Simulation summary

crystal  space group  case  theory  remark  result  expt.
zinc-blende BeSe  F-43m  neutral Be-on-Se antisite defect, 54-atom host supercell  DFT-PBEsol  -  mean outward relaxation of the nearest neighbours around the defect 0.048 Å; max. displacement of host atoms 0.048 Å  -
Cd2SnSe3  P-3m1  substitutional Ga impurity at the Sn site, substituted fraction x = 1/4  DFT-PBEsol  -  DOS near EF (about ±0.4 eV) 0.155 states/eV per atom  -
GeC3O8  C2  substitutional B impurity at the C site (site 2 of 2), substituted fraction x = 1/6  DFT-PBEsol  -  a-axis lattice constant 6.016 Å; lattice constant b 5.982 Å; lattice constant c 6.083 Å; average nearest-neighbor distance at the 4-coordinate dopant site 1.474 Å; atomic volume change ΔΩ/Ω0 2.733 %  -
Al2NP  P3m1  (11-20) surface, 3.5 Å film  DFT (LDA)  -  ionization potential 5.86 eV  -
AuCuSn2  P-3m1  -  optB86b-vdW  doubtful: it includes the strain energy of another functional's geometry  formation enthalpy -0.13 eV/atom  -
CuAlCr4S8  F-43m  -  DFT-HSE06  -  computed largest spacing between adjacent energy levels near the Fermi level 1.556 eV; computed gap between the highest occupied and lowest unoccupied levels 1.556 eV; largest atomic spin magnetic moment 3.120 μ_B  ordered moment 2.2 μB (for Cr, 2 K, powder neutron diffraction)
CsCl  Cmmm  substitutional S impurity at the Cl site, biaxial ε∥ = -3% on (110), 25% S  DFT (LDA)  -  net spin magnetization integrated over the cell 1 μ_B; largest atomic spin magnetic moment 0.512 μ_B  -
(010) TiW4 surface  Fmmm  9.0 Å thin film  PET-MAD-S 1.6 (machine-learned potential)  -  surface energy σ 3.24 J/m^2  -
MgCd2Zn3O6  Cm  In substituting for Cd (site 2 of 2), 1 in 6  DFT-r2SCAN  -  substitutional energy -0.65 eV  -
Sn2GeSe6  C2/m  -  r2SCAN+D3(BJ)  -  computed smallest direct gap 0.592 eV  -
WSiC2  P63mc  neutral C vacancy (3-fold site), 32-atom cell, from the pure elements  DFT-PBEsol  doubtful: it includes the strain energy of another functional's geometry  formation energy E_f 1.78 eV  -
(0001) corundum-type In2O3 surface  -  9.8 Å thin film  RPBE  doubtful: it includes the strain energy of another functional's geometry  surface energy σ 1.08 J/m^2  -
ordered Hf0.5Zr0.5C  P4/mmm  -  DFT-PBEsol  -  a-axis lattice constant 3.280 Å; lattice constant c 4.638 Å; density ρ 9.776 g/cc; average distance from each atom to its closest neighbor 2.319 Å; shortest interatomic distance d_min 2.319 Å  -
NaCdSb  Pnma  substitutional In impurity at the Cd site, substituted fraction x = 1/8  DFT-r2SCAN  -  a-axis lattice constant 7.899 Å; lattice constant b 4.738 Å; lattice constant c 8.696 Å; average nearest-neighbor distance at the 4-coordinate dopant site 2.944 Å; atomic volume change ΔΩ/Ω0 0.708 %  -
KRbNiO2  Cmcm  -  DFT-PBE  -  formation enthalpy -1.14 eV/atom  -
In3P2As  P3m1  neutral P vacancy (site 1 of 2), 24-atom cell  DFT-HSE06  doubtful  net spin magnetization integrated over the cell 0.500 μ_B; largest atomic spin magnetic moment 0.051 μ_B  -
(001) alpha-cristobalite SiO2 surface  P4_12_12  8.8 Å thin film  DFT (LDA)  -  CBM depth below vacuum 4.87 eV  SiO2 (phase not stated): electron affinity 0.9 eV
Pt4Ni3PdSi8  Pm  -  AM05  doubtful: it includes the strain energy of another functional's geometry  formation energy referenced to the Pm phases of PtNiSi2 and PtPdSi2 -4.530 meV/atom  -
Sn3PbSe4  Pm-3m  neutral Pb-on-Se antisite defect (next to 6 Sn), vs. pure elements, 32 atoms/cell  DFT (LDA)  doubtful: it includes the strain energy of another functional's geometry  formation energy E_f 1.76 eV  -
(100) LuInO3 surface  C2/m  5.8 Å thin film  DFT-PBE  -  ionization potential 6.08 eV  -
MoReS2Te2  Imm2  Sb substituting for Re, 1 in 4  DFT-PBEsol  -  DOS near EF (about ±0.4 eV) 0.427 states/eV per atom  -
(100) Fe2Co surface  Fmmm  4.2 Å thin film  DFT-PBEsol  -  average distance from each atom to its closest neighbor 2.364 Å; slab thickness between the outermost nuclei 2.735 Å; shortest interatomic distance d_min 2.357 Å  -
AgAl  P-6m2  neutral Al-on-Ag antisite defect, 36-atom host supercell, Al-rich regime  SevenNet-l3i5 (machine-learned potential)  -  formation energy E_f 0.14 eV  -
NaLiMgC2O6  R3  -  DFT-PBE  -  volume per atom 10.7 Å³/atom  -